First-principles data

Formula	Symmetry	System	Theory	Remark	Result	lab value
Mo3S6Se2W	No. 8	at 6 GPa	PBE0@PBE	-	theoretical minimum direct energy gap 2.545 eV	-
Cs3GaO3	No. 12	-	MACE-MPA-0+D3(BJ) (machine-learned potential)	-	ΔH_f -1.73 eV per atom	-
Hf3O8Zr	No. 115	+1.5% uniaxial strain along [100]	HSE06@PBE	-	theoretical minimum direct energy gap 6.302 eV	-
PtAl2	I4/mmm	-	PBE	-	N(E) within ~0.2 eV of E_F 0.242 states/eV per atom; average v_F 9.614 10⁵ m/s	-
Se3TeW2	-	nanosheet	PBE	doubtful	electron affinity (EA) 3.76 eV	-
barium monoferrite (BaFe2S4)	-	+2.4% biaxial strain in the (001) plane	r2SCAN	-	hole eff. mass (directional harmonic avg.) 2.214 mₑ; max. atomic spin moment m_s 3.263 μ_B; strain energy per atom 5.597 meV/atom; avg. in-plane stress (+ = tension) 1.647 GPa	-
CuKS3Zr	No. 63	+1% biaxial strain in the (100) plane	PBE	-	strain energy per atom 1.200 meV/atom; avg. in-plane stress (+ = tension) 0.971 GPa	-
rock-salt CTi	-	-	PBE	-	mean atomic volume 10.2 Å3/atom	volume 10.13 Å³/atom (diffraction)
AlInO3	No. 161	+2% biaxial strain in the (0001) plane	PBEsol	-	electron effective mass m* 0.27 mₑ	-
A15-type GeV3	-	+2% uniaxial strain along [111]	AM05	-	N(E) within ~0.2 eV of E_F 1.503 states/eV per atom	-
Au2Ag	P63/mmc	on the lattice of Au2In	WC	-	N(E) within ~0.2 eV of E_F 0.276 states/eV per atom	-
MoN2Ta	No. 44	-	PBEsol	-	ΔH_f -0.98 eV per atom	-
FeNbP	No. 216	-	BLYP	-	lowest zone-center optical phonon frequency (negative if imaginary) 258.5 cm-1	-
Li2O2Pd	No. 71	-	PBEsol	-	unit cell dimension a 2.988 Å; b lattice parameter 3.776 Å; c-axis lattice parameter 9.077 Å; theoretical density 4.939 g cm⁻³; average nearest-neighbor distance 1.951 Å; shortest Li–neighbor distance in the first coordination shell 1.933 Å	a = 2.975, b = 3.74, c = 9.354 Å (diffraction, on the paper's own axes), density 4.85 g/cm³ (Li2CuO2 type, single crystal, X-ray density, single-crystal X-ray diffraction)
Cu2O3Si	No. 36	-	SevenNet-l3i5 (machine-learned potential)	-	ΔH_f -1.45 eV per atom	-
Bi3SbTe6	-	nanosheet, -1.2% biaxial strain in its plane	PET-OMat-S (machine-learned potential)	-	strain energy per atom 1.868 meV/atom; avg. in-plane σ_2D (tension > 0) -0.757 N/m	-
HfO6Pb2Sn	No. 25	-	PBEsol	-	ΔH_f -2.07 eV per atom	-
MgO4Zn3	No. 156	-1.2% biaxial strain in the (0001) plane	PET-OMAD-S (machine-learned potential)	-	mean atomic volume 11.7 Å3/atom	-
MoNa2O4	No. 227	-	r2SCAN	without LO-TO splitting	highest phonon wavenumber at q = 0 (without LO–TO splitting) 910 cm-1	highest zone-centre phonon 888 cm⁻¹ (cubic spinel, powder, 300 K, Raman spectroscopy)
MoTe2	-	nanosheet, +2.4% biaxial strain in its plane	rSCAN	-	strain energy per atom 13.63 meV/atom; avg. in-plane σ_2D (tension > 0) 2.388 N/m	-
Sb4Se3Te3	-	nanosheet, +2.25% uniaxial strain along a shortest lattice vector, other dimensions held	PBE	-	average nearest-neighbor distance 2.919 Å; thickness excluding van der Waals radii 7.204 Å; shortest Sb–neighbor distance in the first coordination shell 2.803 Å; distance from Sb to its farthest first-shell neighbor 3.167 Å	-
Fe6CoNi	Amm2	-	EAM (force field)	-	lowest zone-center optical phonon frequency (negative if imaginary) 103.2 cm-1	-
Al2CuPt	No. 123	-	PBEsol	-	ΔH_f -0.62 eV per atom	-
N2NbTa	No. 187	-	LDA	-	theoretical density 12.17 g cm⁻³; average nearest-neighbor distance 2.183 Å; unit cell dimension a 2.939 Å; c-axis lattice parameter 5.506 Å; ⟨d_NN⟩ (Nb site, 6-fold coordination) 2.189 Å	-